crystal  symmetry  case  method  remark  result  measured
Pd2InCu3  P4/mmm  on the lattice of Pd2AgCu3  DFT (PBEsol)  -  ρ_0λ along c 9.631 10⁻¹⁶ Ω m²  -
InGaAlAs₃  No. 156  uniaxial [0001] strain of +3%  r2SCAN meta-GGA  -  cell volume per atom 25.1 A^3/atom  -
MoCd₄  No. 229  at the lattice parameters of MoIn₄  optB86b-vdW+SOC  -  N(E) within ~0.2 eV of E_F 0.728 states/eV per atom; maximum atom-resolved spin moment 1.606 Bohr magnetons; maximum magnitude of the site-projected orbital moment 0.015 Bohr magnetons  -
ordered Hf₀.₂Zr₀.₈  No. 87  -  r2SCAN meta-GGA  -  bulk resistivity at room temperature 47.6 micro-ohm cm  -
AuAg₂  No. 12  -  r2SCAN meta-GGA  -  cell volume per atom 17.3 A^3/atom  -
BaLaZn₂Ga₂  No. 164  -  DFT (PBEsol)  -  N(E) within ~0.2 eV of E_F 0.435 states/eV per atom; shear modulus (VRH average) 29.54 GPa; VRH Young's modulus 73.60 GPa; elastic tensor component C11 114.4 GPa; elastic tensor component C12 18.04 GPa; elastic tensor component C13 28.75 GPa  -
KZnSb  No. 129  -  PET-OMAD-S (machine-learned potential)  -  E_f -0.35 eV/atom  -
AlNbO₄  No. 119  initially I4̄m2  RS-DDH  -  calculated lowest direct band-gap energy E_dir 3.770 eV  -
HfRhPtAu  No. 47  -  r2SCAN meta-GGA  -  lowest optical-branch frequency at the BZ center (negative for an imaginary mode) 97.12 1/cm  -
TaW₅  No. 65  uniaxial [001] strain of -2.4%  HSE06 hybrid DFT  -  lowest optical-branch frequency at the BZ center (negative for an imaginary mode) 152.4 1/cm  -
MoRu₃Si₂  No. 123  -  v2-sregTM  -  N(E) within ~0.2 eV of E_F 0.379 states/eV per atom  -
BaSO₃  No. 11  -  PET-OMat-S+D3(BJ) (machine-learned potential)  -  cell volume per atom 16.6 A^3/atom  -
Mg3N2  R-3c  -  TASK  -  calculated lowest direct band-gap energy E_dir 2.726 eV  Mg3N2 (Ia-3): band gap = 2.8 eV
ordered Na₀.₅Li₁.₅Te  No. 115  -  TASK  -  calculated lowest direct band-gap energy E_dir 4.259 eV  -
TlGaCl6  R-3  -  r2SCAN+D3(BJ)-ATM  doubtful: it includes the strain energy of another functional's geometry  E_f -1.06 eV/atom  -
RbSrCO₃F  No. 187  (101̄0)-plane biaxial strain: -1%  r2SCAN meta-GGA  -  cell length c 4.746 Å; calculated density 3.651 g/cm^3; average nearest-neighbor distance 1.835 Å; minimum distance from F to its nearest neighbors 2.373 Å; maximum distance from F to its first-shell neighbors 2.373 Å; out-of-plane strain normal to (101̄0) 0.643 %  unstrained RbSrCO3F (P-6m2): a = 5.3, c = 4.79 Å
VRh₄  No. 87  -  r2SCAN meta-GGA  -  cell volume per atom 13.5 A^3/atom  -
CsLiGeF₆  No. 149  (0001)-plane biaxial strain: -1.5%  optB88-vdW  -  energy relative to the unstrained structure 1.401 meV per atom; average in-plane stress (σ_xx + σ_yy)/2 (tensile > 0) -0.893 GPa  -
Ba₂HfTaO₆  No. 123  -  rMS-RPBEl  -  N(E) within ~0.2 eV of E_F 0.233 states/eV per atom  -
LaRhGe  P-6m2  -  r2SCAN meta-GGA  -  basal-plane ρλ 11.58 10⁻¹⁶ Ω m²; ρ_0λ along c 13.26 10⁻¹⁶ Ω m²  -
Ag₂Si  No. 71  -  DFT (PBEsol)  -  lowest optical-branch frequency at the BZ center (negative for an imaginary mode) 82.28 1/cm  -
Mg₄LaY  No. 216  (110)-plane biaxial strain: -4.5%  HSE06 hybrid DFT  without LO-TO splitting  highest phonon wavenumber at q = 0 (without LO–TO splitting) 344 1/cm  -
Ir₂CuZn  No. 99  -  OFR2  -  cell volume per atom 13.3 A^3/atom  -
GaO  No. 44  uniaxial [010] strain of +1%  DFT (PBEsol)  -  static k value 8.4  -
ordered LiTa₀.₅Nb₀.₅O₃  No. 146  -  DFT (PBEsol)  -  shear sound speed (polycrystalline) 3.616 km s⁻¹; θ_D from the mean sound velocity 544.8 K  -
Sr₂CaSbBrCl₂  No. 123  -  PBEsol+D3  -  elastic tensor component C33 97.78 GPa; elastic tensor component C44 12.03 GPa; maximum phonon frequency at Γ (simulation cell) 251.9 1/cm; isotropic Poisson ratio (VRH) 0.251; aggregate compressional wave velocity V_P 4.083 km s⁻¹; shear sound speed (polycrystalline) 2.355 km s⁻¹  -
InGa2AlSb4  R3m  -  SevenNet-0 (machine-learned potential)  -  cell volume per atom 31.7 A^3/atom  -
Ca₂AuSb  No. 139  -  r2SCAN meta-GGA  -  maximum phonon frequency at Γ (simulation cell) 229.8 1/cm  -
HfGeO₄  No. 88  uniaxial [100] strain of +2.4%  DFT (PBEsol)  -  energy relative to the unstrained structure 5.732 meV per atom; stress along the uniaxial loading direction (positive for tension) 7.497 GPa  -
Nb2PtAl3  P3m1  -  r2SCAN meta-GGA  -  E_f -0.27 eV/atom  -
Pb₃SnSeTe₃  No. 123  (001)-plane biaxial strain: +2%  DFT (PBEsol)  -  energy relative to the unstrained structure 10.15 meV per atom; average in-plane stress (σ_xx + σ_yy)/2 (tensile > 0) 2.425 GPa  -
TiMg₂  No. 191  -  HSE06 hybrid DFT  without LO-TO splitting  highest phonon wavenumber at q = 0 (without LO–TO splitting) 313 1/cm  -